Simulation summary

With r²SCAN, we obtain for CaO8Ta4 [Cm, no. 8] a mean atomic volume of 12.2 Å^3/atom.
When O9P3Ti (Cc) is measured, the volume is 12.60 Å³/atom (298 K, diffraction). With r2SCAN+U, we obtain for O9P3Ti [Cc, no. 9] a mean atomic volume of 12.7 Å^3/atom.
In experiments on KLaTiO4 (P4/nmm), the volume is 14.20 Å³/atom (298 K, diffraction). Calculations on KLaTiO4 [P4/nmm] with r²SCAN yield a mean atomic volume of 14.2 Å^3/atom.
Calculations on Br6SrTh [Pmma, no. 51] with r2SCAN+rVV10 yield a mean atomic volume of 29.8 Å^3/atom.
With r²SCAN, we obtain for YAlTeO6 [P-31c] a mean atomic volume of 11.9 Å^3/atom.
When GaPO4 (C2221) is measured, the volume is 13.89 Å³/atom (diffraction). With r²SCAN, we obtain for GaPO4 [C2221] a mean atomic volume of 14.0 Å^3/atom.
Calculations on Ca2HfO4 [Pbam, no. 55] with r²SCAN yield a mean atomic volume of 13.1 Å^3/atom.
As measured, BRbS3 (P21/c) has a volume of 23.33 Å³/atom (diffraction). Calculations on BRbS3 [P2_1/c, no. 14] with r²SCAN yield a mean atomic volume of 23.9 Å^3/atom.